Ti$_4$C (I4$_1$/amd) by HSE06 (remark: without LO-TO splitting) → highest optical phonon frequency at Γ 579 cm^-1
MgAl$_2$Se$_4$ (I-42m), +1.5% biaxial strain in the (001) plane by r²SCAN+D3(BJ) → atomic volume 25.1 Å3/atom
Ag4Zn2InGa (Cmmm) by r²SCAN → atomic volume 17.0 Å3/atom
In3PSb2 (I-4m2) by HSE06 → theoretical band-gap energy 0.31 eV
cubic double perovskite Sr$_2$AlNbO$_6$, +1% biaxial strain in the (110) plane, other dimensions held by PBEsol → E(ε) − E(0) 3.101 meV/atom, average in-plane stress (σ$_{xx}$ + σ$_{yy}$)/2 (tensile > 0) 4.144 GPa
WIn2AsO8 (Cmmm) by TPSS → density of electronic states g(E) within roughly 0.4 eV on either side of the Fermi level 0.115 states/eV per atom
In$_3$GaBi$_4$S$_4$ (P1) by MACE-MPA-0 (machine-learned potential) (remark: doubtful: it includes the strain energy of another functional's geometry) → mixing enthalpy with respect to C2/m InBiS and C2/m GaBiS 0.949 meV/atom
ZrV2Al2 (P4/mbm), on the lattice of ZrTi2Al2 by r²SCAN → mean distance to the closest neighbouring atom 2.710 Å, average nearest-neighbor distance at the 6-coordinate V site 2.730 Å
MgCu$_2$SiSeTe$_3$ (Cm), +2.25% biaxial strain in the (001) plane by PBEsol → min. optical phonon freq. at Γ (imag. as negative) 44.79 cm^-1
Ag$_2$Te (P2$_1$2$_1$2$_1$) by r²SCAN → atomic volume 23.3 Å3/atom; vs experimental value: Ag2Te (P21/c): volume 22.61 Å³/atom (diffraction)
Ga$_3$AlP$_2$N$_2$ (Pmm2) by r²SCAN → mixing enthalpy with respect to Pmm2 Ga$_3$AlN$_4$ and Pmm2 Ga$_3$AlP$_4$ 267.8 meV/atom
Sn4SSeTe2 (R3m, No. 160), +2.4% biaxial strain in the (11-20) plane by revPBE0 → atomic volume 31.5 Å3/atom
InAl$_4$PAs$_4$ (R3m), +3% biaxial strain in the (0001) plane by LDA → theoretical band-gap energy 0.88 eV
Pt$_5$Cu (Amm2) by r²SCAN → atomic volume 14.8 Å3/atom
K$_3$ScCl$_6$ (R-3), +2.4% uniaxial strain along [0001], other dimensions held by MACE-MPA-0 (machine-learned potential) → min. optical phonon freq. at Γ (imag. as negative) 45.50 cm^-1
In$_2$AlGa$_3$P$_6$ (P1) by HSE06 → theoretical minimum direct band gap 2.321 eV
AlVO$_4$ (F-43m), -1% biaxial strain in the (001) plane by r²SCAN-L → atomic volume 20.9 Å3/atom
Pb2Ge2STe3 (R3m), +3.6% biaxial strain in the (0001) plane, other dimensions held by r²SCAN → E(ε) − E(0) 21.60 meV/atom, average in-plane stress (σ$_{xx}$ + σ$_{yy}$)/2 (tensile > 0) 2.994 GPa
TiSn$_2$Se$_6$ (C2/m), -3% biaxial strain in the (001) plane, other dimensions held by HSE06 (remark: doubtful) → theoretical minimum direct band gap 0.896 eV
Ti$_4$AlGeN$_2$ (P-6m2) by r²SCAN+D3(BJ)-ATM → ΔH$_f$ -1.33 eV atom⁻¹
Ba$_2$STe (P4/mmm) by PBEsol → atomic volume 37.4 Å3/atom
Al$_3$C (R-3m) by PBEsol → density of electronic states g(E) within roughly 0.2 eV on either side of the Fermi level 0.240 states/eV per atom, average electron speed at the Fermi level 8.778 10⁵ m/s, ħω_p (directional average) 6.682 eV, in-plane Drude plasma frequency 7.237 eV, free-carrier plasma energy in the c direction 5.404 eV, (ρλ)_avg over directions 11.39 10⁻¹⁶ Ω m²
Zr$_4$NiCu (P4/mmm) by MACE-MPA-0 (machine-learned potential) → min. optical phonon freq. at Γ (imag. as negative) 74.79 cm^-1
CaF2-type PtAl$_2$ by r²SCAN → lattice parameter a 5.904 Å, ρ$_{calc}$ 8.037 g cm⁻³, mean distance to the closest neighbouring atom 2.557 Å; vs experimental value: a = 5.92 Å (cF12), density 7.963 g/cm³ (X-ray)
trigonal Ag2ThBr6 (#162) by optB88-vdW (remark: doubtful) → hole effective mass (harmonic mean over directions) 1.246 m₀
AgY$_2$ScC (P4/mmm) by PBEsol → ΔH$_f$ -0.33 eV atom⁻¹
Sr$_2$Ir (Fm-3m) by r²SCAN → elastic tensor component C$_{44}$ 9.70 GPa, Poisson's ratio (Voigt–Reuss–Hill average) 0.316, aggregate compressional wave velocity V$_P$ 3.163 km/s, S-wave velocity of the polycrystalline material 1.642 km/s, Θ$_D$ (elastic) 173.3 K
CuPN2 (I-42d), -3.6% uniaxial strain along [001], other dimensions held by PBEsol → static relative permittivity 10.7
WGe$_2$ (I4/mmm), +0.75% uniaxial strain along [100] by r²SCAN → density of electronic states g(E) within roughly 0.2 eV on either side of the Fermi level 0.207 states/eV per atom, average electron speed at the Fermi level 4.601 10⁵ m/s, E(ε) − E(0) 0.762 meV/atom, uniaxial stress (tension positive) 2.227 GPa
O1-NiO2 (P-3m1), +1.5% shear strain between [11-20] and [0001] by MACE-MPA-0+D3(BJ) (machine-learned potential) (remark: doubtful: it relaxed to a cell whose proportions differ from the given one's by over 8%) → E(ε) − E(0) 0.405 meV/atom, τ$_{shear}$ 0.771 GPa
In$_5$PSb$_4$ (R3m) by HSE06 → ΔH$_f$ -0.21 eV atom⁻¹
BaSrPBr (R3m) by LDA (remark: doubtful) → hole effective mass (harmonic mean over directions) 2.274 m₀